[r2SCAN+rVV10] rhombohedral potassium samarium sulfide (KSmS₂) (space group R3̄m): average volume per atom = 26.7 Å³ per atom; vs measured: volume 26.78 Å³/atom (293 K, diffraction)